AgAuF4 [I4/mcm] was studied in DFT (r2SCAN), where its magnetic moment equals 0.00 μB/atom. Within r2SCAN+rVV10, BaTiSi3O9 [P-6c2] is found to have a formation energy of -3.24 eV/atom. L11 PtCu [R-3m] was studied in DFT (r2SCAN), where its magnetic moment equals 0.00 μB/atom. Li5Mg3Pd5Ge5 [R3m] was studied in r2SCAN, from the optical spectrum, where its plasma energy of the free electrons equals 6.16 eV. Within DFT (r2SCAN), K2SeF6 [P-3m1] is found to have a formation energy of -2.38 eV/atom. Within DFT (r2SCAN), NaSbSCl2 [Cmcm] (gap: HSE06, wavelength: 589, thickness: 500) is found to have a theoretical Kane energy of the transition across the least direct gap of 0.29 eV. Within r2SCAN+rVV10, RbLuSn2O6 [C2/m] is found to have a density of 6.31 g/cm³, an energy above competing phases of 35 meV/atom and a cohesive energy of 5.35 eV/atom. ScAsTe [P4/nmm] was studied in DFT (r2SCAN), where its phonon-limited resistivity at 300 K along the best direction in r2SCAN equals 34.37 μΩ cm, its ratio of the highest to the lowest resistivity by direction in r2SCAN equals 2.98, its phonon-limited resistivity at 77 K by Ziman's formula in r2SCAN equals 8.75 μΩ cm, its rise of the phonon-limited resistivity with temperature at 300 K in r2SCAN equals 0.347 % per K, its Drude lifetime of the electrons at 300 K in r2SCAN equals 4.2 fs and its plasma energy in r2SCAN equals 5.13 eV. Within DFT (r2SCAN), ZnHfN2 [P3m1] is found to have a hole mass in the heaviest direction of 1.61 mₑ, a density-of-states mass of the holes of 1.19 mₑ, a holes' distance to the next band at their edge of 0.00 eV, a holes' least distance to the next band, among the states near their edge of 0.00 eV and a limited density-of-states mass of the electrons of 5.72 mₑ. TeSeO4 [Ima2] was studied in r2SCAN with independent particles and HSE06's gap, where its electronic permittivity by independent particles equals 4.26, its Abbe number equals 20.2, its spread of the onset of absorption between polarisations equals 0.02 eV and its absorption coefficient at 589 nm equals 0.00 per μm. LaB3O6 [C2/c] was studied in DFT (r2SCAN), where its volume equals 10.6 Å³/atom. Experiment gives it a volume of 10.60 Å³/atom (diffraction). LiIn3 [P63/mmc] was studied in DFT (r2SCAN), where its share of sunlight that a flat surface absorbs equals 14 %, its plasmonic quality −ε1/ε2 at 300 nm equals 3.17, its reflectance at 300 nm equals 83 % and its transmittance of daylight through a film 10 nm thick equals 17 %. Th3Ni3Sb4 [I-43d] (element: Sb) was studied in r2SCAN, harmonic, where its lowest optical phonon at Γ (negative if imaginary) by r2SCAN equals 76 cm⁻¹, its highest phonon at Γ without the LO shift by r2SCAN equals 195 cm⁻¹, its lowest phonon among the waves that double the cell (negative if imaginary) by r2SCAN equals 55 cm⁻¹, its most imaginary phonon (negative, or 0 if there is none) by r2SCAN equals 0 cm⁻¹, its top of the phonon spectrum by r2SCAN equals 195 cm⁻¹ and its mean phonon frequency by r2SCAN equals 127 cm⁻¹. weberite-type Ho3TaO7 was studied in DFT (r2SCAN), where its static dielectric constant equals 21.7. Within a calculation of effective masses (r2SCAN on HSE06's structure, without spin-orbit coupling), PbGa2O4 [Ama2] is found to have a mean hole mass of 2.78 mₑ, a density-of-states mass of the electrons of 2.59 mₑ, an electron mass in the lightest direction of 0.76 mₑ, an electron mass in the heaviest direction of 3.64 mₑ, an electrons' distance to the next band at their edge of 1.37 eV and a density-of-states mass of the holes of 7.16 mₑ. Within DFT (r2SCAN), K2NbVO6 [Cm] is found to have a density of 3.91 g/cm³ and a cohesive energy of 5.61 eV/atom. Ag2SeO3 [P31m] was studied in DFT (r2SCAN), where its electron effective mass equals 0.65 m_e. Within DFT (r2SCAN), YRh2Zn3 [Imma] (ISPIN = 1) is found to have a theoretical band gap of 0.00 eV. Within DFT (r2SCAN), LaNiNH [P42/mmc] is found to have a theoretical band gap of 0.00 eV. Within DFT (r2SCAN), CaTa2H6 [I4/mmm] is found to have a magnetic moment of 0.00 μB/atom. Within rev-vdW-DF2, L-SbOF [Pnma] is found to have a theoretical band gap of 3.25 eV. SrAuZn [P-6m2] (wavelength: 633, thickness: 10) was studied in DFT-PBEsol, where its yellowness b* equals -4, its chroma C* equals 4, its share of sunlight that a flat surface absorbs equals 31 %, its transmittance of daylight through a film 10 nm thick equals 36 %, its width of the hyperbolic range of photon energy equals 0.00 eV and its contrast of the reflectance between polarisations at 633 nm equals 42 points. Within r2SCAN+D4, Cd(OH)2 [Fdd2] is found to have a formation energy of -1.12 eV/atom. Experiment gives Cd(OH)2 (P-3m1) a formation enthalpy of -560.7 kJ/mol, or -1.162 eV/atom (298.15 K, precipitated). Cd2At2IO9(IO3) [P21] was studied in r2SCAN+rVV10, where its magnetic moment equals 0.00 μB/atom. matlockite-type CaIF [P4/nmm] was studied in hybrid DFT (HSE06), where its theoretical band gap equals 5.26 eV. Tl2SnO3 [Pnma] was studied in r2SCAN+rVV10, where its density equals 7.67 g/cm³, its energy above competing phases equals 106 meV/atom and its cohesive energy equals 4.03 eV/atom. Within DFT (r2SCAN), ZrPtGe [F-43m] (temperature: 300) is found to have a lattice thermal conductivity in its best direction at 300 K by the Boltzmann equation in r2SCAN of 14.24 W/(m K), a lattice thermal conductivity in its worst direction at 300 K by the Boltzmann equation in r2SCAN of 14.24 W/(m K), a ratio of the best direction's lattice thermal conductivity to the worst's at 300 K by the Boltzmann equation in r2SCAN of 1.00, a mean lattice thermal conductivity with one isotope of each element at 300 K by the Boltzmann equation in r2SCAN of 14.93 W/(m K), a mean width of the phonons, as a share of their frequency, at 300 K by the Boltzmann equation in r2SCAN of 0.5 % and a share of the lattice thermal conductivity that is tunnelling between modes at 300 K by the Boltzmann equation in r2SCAN of 1 %. Within linear response in PBEsol, Ru2ZrGa [Fm-3m] is found to have an electron-phonon coupling λ of 0.43. LiAg7 [Fm-3m] was studied in DFT (r2SCAN), where its volume equals 17.1 Å³/atom. K3TcO2(CN)4 [P-1] was studied in r2SCAN+rVV10 (remark: without LO-TO splitting), where its highest zone-center phonon equals 2193 cm-1. Within DFT (r2SCAN), SrCa3Pd [Aem2] is found to have a density of 2.86 g/cm³, an energy above competing phases of 94 meV/atom, a cohesive energy of 2.67 eV/atom and a states at Fermi level of 0.53 per eV per atom. Ca13Mg8Te7O42 [R3] was studied in r2SCAN, for one domain at 0 K, where its size of the longitudinal piezoelectric coefficient d along c equals 13.7 pC/N.